Ca3ZnNi4(SO4)8 in C2/m by r2SCAN+U → magnetization M 0.00 μ_B/atom
orthorhombic HSiAsO3 in No. 62 by r2SCAN+D4 → magnetization M 0.00 μ_B/atom
BaSb2O(BO3)2 in P63/m by r2SCAN → magnetization M 0.00 μ_B/atom
cubic Fe3Ge (iron germanide) in No. 225 by r2SCAN → magnetization M 1.79 μ_B/atom [experimental value: saturation moment per atom = 1.323 μB (saturation magnetisation)]
trigonal InGaTe (indium gallium telluride) in No. 156 by r2SCAN+rVV10 → magnetization M 0.00 μ_B/atom
Cs8Cu16V7WSe32 in P1 by r2SCAN+rVV10 (remark: the magnetic order is undecided) → magnetization M 0.02 μ_B/atom
triclinic TiAl2Ca3Si3O13F2 in No. 2 by r2SCAN → magnetization M 0.00 μ_B/atom
zircon-type SmAsO4 by r2SCAN (remark: 4f moments left out) → magnetization M 0.00 μ_B/atom
PtIn6Ge2O9 in Fm-3m by r2SCAN+rVV10 → magnetization M 0.00 μ_B/atom
monoclinic Li4Ni3SnP4O16 in No. 6 by r2SCAN+U+rVV10 (remark: the magnetic order is undecided) → magnetization M 0.07 μ_B/atom
triclinic Cd15Be8RuO24 (cadmium beryllium ruthenium oxide) in No. 1 by r2SCANh (remark: the magnetic order is undecided) → magnetization M 0.08 μ_B/atom
tetragonal ThRh4B4 (thorium rhodium boride) in No. 137 by r2SCAN → magnetization M 0.00 μ_B/atom